orthorhombic SrSnO$_{3}$ in Pnma was studied in DD-r2SCANH with spin-orbit coupling, where its calculated band gap equals 4.7 eV. Measurements on SrSnO3 (Pnma) find a band gap of 3.9 eV (powder, 295 K, UV-Vis-NIR reflectance).
orthorhombic Y(CO$_{3}$)(OH) was studied in G0W0 with spin-orbit coupling, where its calculated band gap equals 8.8 eV.